Task: estimate the DFT (PBE) result for CdIn4MgO8 in F-43m.
Answer: electron effective mass 0.20 m₀

Task: estimate the HSE06@PBE result for Ga3AlO6 in Cm (at 4 GPa).
Answer: calculated minimum direct band gap 4.508 eV
When Al0.5Ga1.5O3 (alloy, monoclinic beta, C2/m) is measured, the band gap is 5.15 eV (film, XPS energy loss onset).

Q: What does DFT (PBE) give for Bi3N8V3 in Pm?
A: The a is 8.030 Å, the length of lattice vector b is 3.326 Å, the cell parameter along the c axis is 9.221 Å, the D_calc is 6.054 g/cm3, the average nearest-neighbour interatomic distance is 1.920 Å and the conventional-cell β is 96.71 deg.

Task: estimate the SevenNet-l3i5 (machine-learned potential) result for a sheet of P (-0.8% biaxial strain in its plane).
Answer: lowest optical-branch frequency at the BZ center (negative for an imaginary mode) 139.4 cm^-1